[PET-MAD-S 1.6 (machine-learned potential)] inverse perovskite Sc3AlC: volume per atom = 18 Å^3/atom
[MACE-MPA-0 (machine-learned potential)] InGa5Sc2N8 (P-42m): volume per atom = 13 Å^3/atom
[DFT (PBEsol)] Pd6Ge2Si (P-6), +1% (0001) biaxial strain: volume per atom = 14 Å^3/atom
[DFT (r2SCAN)] PbSnF4 (C2221), -1% biaxial strain in the (010) plane: volume per atom = 17 Å^3/atom
[DFT (r2SCAN)] cubic SrSnO3: volume per atom = 13 Å^3/atom; vs observed: SrSnO3 (Pnma): volume = 13.13 Å³/atom (diffraction)
[DFT (PBEsol)] CaFe2PAs (I4mm): volume per atom = 15 Å^3/atom
[PET-OMAD-S (machine-learned potential)] ZrTiC2 (R-3m): volume per atom = 11 Å^3/atom
[DFT (PBE)] Cs2Te3 (Cmc21): volume per atom = 47 Å^3/atom
[DFT (PBEsol)] CoPt2NiGe4 (Pm), +1.6% uniaxial strain along [100]: volume per atom = 15 Å^3/atom
[revTPSS] In2AlAs3 (I-4m2): volume per atom = 27 Å^3/atom
[DFT (PBEsol)] Ge3Si3N8 (Imm2), +1% (001) biaxial strain: volume per atom = 9 Å^3/atom
[DFT (PBEsol)] CuZr (Cm), -0.5% (001) biaxial strain: volume per atom = 17 Å^3/atom